Formula & Symmetry & System & Method & Remark & Result & expt. \\
\hline
ordered Hf0.5Ti0.5O2(100) surface & No. 119 & 3.9 Å thick film & GGA-PBE & - & valence band maximum below the vacuum level 7.2 eV & - \\
Ga2NAs & P3m1 & (11-20) surface, 5.4 Å film & PBE+D3(BJ) & - & valence band maximum below the vacuum level 5.1 eV & - \\
3R-WS2 & R3m & - & PBE+D3(BJ) & - & computed Eg^dir 1.924 eV & smallest direct gap = 2.06 eV (3R, 77 K, A exciton transition energy, exciton binding not added) \\
NbIrSi & No. 62 & - & PW91 & doubtful: it includes the strain energy of another functional's geometry & ΔHf -0.8 eV per atom & - \\
ordered In0.5Al0.5P0.25As0.75(010) surface & No. 8 & 10.2 Å thick film & PBEsol+D3 & - & electron affinity χ 4.2 eV & - \\
SnGe2Sb6S3Te9 & No. 8 & - & HSE & - & computed widest band gap in the vicinity of the Fermi level 0.202 eV; computed ε(lowest unoccupied) − ε(highest occupied) 0.202 eV & - \\
BiSi2NbO8 & I-4m2 & N substituting for O (2-fold site), 1 in 24 & GGA-PBEsol & - & energy of substitution 4.2 eV & - \\
tetragonal silicon disulfide(110) surface & - & 14.0 Å thick film & MS2 & - & computed Eg 2.8 eV & - \\
TiW2NiGe8 & No. 6 & - & PET-OMat-S (machine-learned potential) & - & modulus of rigidity (Hill average) 67.12 GPa; isotropic Young's modulus in the Voigt–Reuss–Hill (VRH) scheme 168.4 GPa; highest phonon frequency at q = 0 for the cell used in the calculation 295.2 1/cm; Poisson's ratio (Hill) 0.255; polycrystalline longitudinal sound velocity 4.772 km/s; transverse acoustic velocity vT in polycrystalline form 2.738 km/s & - \\
hafnium monocarbide & - & (001) surface slab, ~9 Å thick, outermost Hf replaced by Nb & RPBE & - & mean density of states in a window of roughly ±0.2 eV centred on EF 0.202 states/eV per atom & - \\
β-gallium(II) selenide & No. 194 & - & PET-MAD-S 1.6+D3(BJ) (machine-learned potential) & - & volume 24 Å3/atom & volume = 24.13 Å³/atom (diffraction) \\
BiSbTe3 & No. 160 & 2D sheet, number of layers: 3 & PBE+D3(BJ) & - & cleavage energy Ecl 0.5 J/m^2 & - \\
Zr2AlC MAX phase & No. 194 & neutral Al vacancy, 32-atom simulation cell & r²SCAN & - & mean density of states in a window of roughly ±0.4 eV centred on EF 0.403 states/eV per atom & - \\
HfTiC & No. 65 & - & GGA-PBEsol & - & ΔHf -0.7 eV per atom & - \\
ilmenite CdSnO3 & R-3 & (11-20) surface, 11.0 Å film & GGA-PBEsol & - & electron affinity χ 5.8 eV & - \\
PtPdGe2 & No. 26 & - & PET-OMAD-S (machine-learned potential) & - & modulus of rigidity (Hill average) 50.60 GPa; isotropic Young's modulus in the Voigt–Reuss–Hill (VRH) scheme 136.0 GPa; Poisson's ratio (Hill) 0.344; polycrystalline longitudinal sound velocity 4.285 km/s; transverse acoustic velocity vT in polycrystalline form 2.089 km/s; elastic Debye temperature θD 277.3 K & - \\
HfSnS2Se2 & No. 6 & 2D sheet, number of layers: 2 & MACE-MPA-0+D3(BJ) (machine-learned potential) & - & cleavage energy Ecl 0.4 J/m^2 & - \\
Ge3Si2C & No. 8 & - & GGA-PBEsol & - & lattice parameter along the a axis 10.39 Å; unit-cell parameter b 3.626 Å; unit-cell edge length c 12.09 Å & - \\
ordered SrAl0.75In0.25Sn & No. 156 & - & GGA-PBEsol & - & mean density of states in a window of roughly ±0.4 eV centred on EF 0.215 states/eV per atom; formation energy referenced to the P63/mmc phases of SrInSn and SrAlSn 5.68 meV/atom & - \\
CoAuSe4(010) surface & No. 14 & 12.0 Å thick film & GGA-PBE & - & nearest-neighbor distance averaged over all atoms 2.441 Å; height difference between the highest and lowest nuclei in the film 10.70 Å; separation of the closest pair of atoms 2.327 Å & - \\
CdTaVO6 & No. 8 & - & SevenNet-0 (machine-learned potential) & - & elastic Debye temperature θD 355.8 K & - \\
ordered AlAs0.5Sb0.5 & No. 160 & - & PET-OMat-S (machine-learned potential) & - & volume 27 Å3/atom & - \\
rock salt tin(II) telluride(001) surface & - & 9.4 Å thick film & LDA & - & computed Eg 0.2 eV & bulk SnTe (rock salt, Fm-3m): band gap = 0.18 eV \\
BaCu & No. 194 & Pd incorporated on the Cu sublattice (site 2 of 2), doped with 25% palladium & GGA-PBE & doubtful: the average over energy may be far from the value at the Fermi level itself, and can even change the other way & mean density of states in a window of roughly ±0.4 eV centred on EF 0.753 states/eV per atom & - \\